Experimentally, unstrained MgSe (zinc blende, F-43m) has a band gap of 4.05 eV (300 K). At the PBE level, rock-salt MgSe (Fm-3m) (-1.5% uniaxial strain along [110]) shows a calculated direct band gap of 2.582 eV.
In experiments on BP (F-43m), the smallest direct gap is 4.25 eV (film, photo- and electroreflectance). At the HSE06@PBE level, zinc-blende BP (F-43m) (-0.75% uniaxial strain along [111]) shows a calculated direct band gap of 4.237 eV.
At the HSEsol level, rock-salt barium telluride (Fm-3m) (under biaxial strain of +2% in the (001) plane) shows a calculated direct band gap of 2.642 eV.
At the LDA level, Li8PtO6 (R-3) shows a calculated direct band gap of 2.221 eV.
According to PBEsol, SnZnO2 (I-42d) (remark: doubtful: the gap is so narrow that the bands may be crossed or inverted) has a calculated direct band gap of 0.099 eV.
Measurements on BaS (Fm-3m) find a smallest direct gap of 3.94 eV (NaCl type, single crystal, 2 K, direct gap at X point). According to GW (G₀W₀@PBE), B1 barium sulfide has a calculated direct band gap of 3.589 eV.
According to PBE0@PBE, AlBN2 (R3m) (-1% biaxial strain in the (11-20) plane) has a calculated direct band gap of 5.995 eV.
Measurements on unstrained SiC (cubic, F-43m) find a smallest direct gap of 6.0 eV (300 K). At the HSE06 level, 3C-SiC (F-43m) (+2% uniaxial strain along [110], other dimensions held) shows a calculated direct band gap of 5.533 eV.
At the AM05 level, CsBr2F (P4/mmm) shows a calculated direct band gap of 1.661 eV.
At the HSE06@PBE level, HfSiC2 (R3m) (under biaxial strain of +1% in the (0001) plane) shows a calculated direct band gap of 2.160 eV.
In the lab, unstrained GaP (F-43m) shows a smallest direct gap of 2.76 eV (300 K). According to PBE+D4, zinc-blende GaP (F-43m) (-3% biaxial strain in the (111) plane) has a calculated direct band gap of 1.967 eV.
At the GW (G₀W₀@PBE) level, cubic potassium magnesium chloride shows a calculated direct band gap of 8.027 eV.
When unstrained KF (Fm-3m) is measured, the band gap is 10.8 eV. At the PBEsol level, potassium fluoride (KF) (Fm-3m) (under biaxial strain of +2% in the (001) plane) shows a calculated direct band gap of 5.938 eV.
At the GW (G₀W₀@PBE) level, CsSnAs (P63mc) (remark: doubtful: the step to a band edge, which was taken from another method's bands, may not hold here) shows a calculated direct band gap of 0.402 eV.
In experiments on Mg2GeO4 (spinel, Fd-3m), the optical gap is 5.1 eV (film, spectroscopic ellipsometry). According to r2SCAN, spinel magnesium orthogermanate (under biaxial strain of +2.25% in the (001) plane) has a calculated direct band gap of 3.822 eV.
Measurements on Al2GaN3 (alloy, P63mc) find a band gap of 4.87 eV (film, optical transmittance and reflectance). According to HSE06, Al2GaN3 (P-3m1) has a calculated direct band gap of 5.276 eV.
In the lab, unstrained ZnS (sphalerite, F-43m) shows a band gap of 3.6 eV (at Γ). At the GLLB-SC level, zinc-blende ZnS (F-43m) (+1% uniaxial strain along [111], other dimensions held) shows a calculated direct band gap of 3.656 eV.
When SrSe (Fm-3m) is measured, the smallest direct gap is 4.47 eV (NaCl structure, 2 K, at X). At the GW (G₀W₀@PBE) level, rock-salt strontium selenide shows a calculated direct band gap of 4.172 eV.
Experimentally, unstrained BAs (F-43m) has a smallest direct gap of 4.12 eV (298 K, ellipsometry). According to WC, zinc-blende boron arsenide (under biaxial strain of +1.5% in the (001) plane) has a calculated direct band gap of 2.998 eV.
At the PBEsol level, potassium telluride (K2Te) (Fm-3m) (under biaxial strain of +1% in the (001) plane) shows a calculated direct band gap of 2.193 eV.
As measured, SnO2 (P42/mnm) has a band gap of 3.5 eV (n-type electrode). At the GW (G₀W₀@PBE) level, rutile tin dioxide (under biaxial strain of -1% in the (001) plane) shows a calculated direct band gap of 2.446 eV.
According to PBEsol, MgZnTe2 (P3m1) has a calculated direct band gap of 1.258 eV.
Experiment gives BN (hexagonal layered, P63/mmc) a smallest direct gap of 6.36 eV (film, 300 K, photocurrent excitation spectroscopy). According to PBE, wurtzite boron nitride has a calculated direct band gap of 8.301 eV.
At the PBEsol level, BeZnSeTe (R3m) shows a calculated direct band gap of 1.417 eV.
At the HSE06@PBE level, lithium hexafluoroarsenate (LiAsF6) (R-3) (in the unit cell of LiPF6) shows a calculated direct band gap of 8.013 eV.
At the GW (G₀W₀@PBE) level, sodium yttrium sulfide (NaYS2) (R-3m) (under an applied pressure of 2 GPa) shows a calculated direct band gap of 4.464 eV.
At the AM05 level, Cd2STe (P-4m2) shows a calculated direct band gap of 0.517 eV.
According to HSE06@PBE, SiGe (P-6m2) has a calculated direct band gap of 1.085 eV.
In the lab, MgZn2O3 (alloy, P63mc) shows a band gap of 3.99 eV (film, optical transmission). At the LDA level, MgZn2O3 (I-4m2) (under biaxial strain of -1% in the (100) plane) shows a calculated direct band gap of 1.364 eV.
As measured, InSb (F-43m) has a band gap of 0.18 eV (zincblende, 298 K). According to r²SCANh, indium antimonide (InSb) has a calculated direct band gap of 0.581 eV.
According to HSE06, Al2SbP (P3m1) has a calculated direct band gap of 0.838 eV.
In experiments on MgGeN2 (Pna21), the band gap is 4.28 eV (film, optical transmittance). According to HSE06, magnesium germanium nitride (MgGeN2) (P3m1) (under biaxial strain of +1.6% in the (0001) plane) has a calculated direct band gap of 1.246 eV.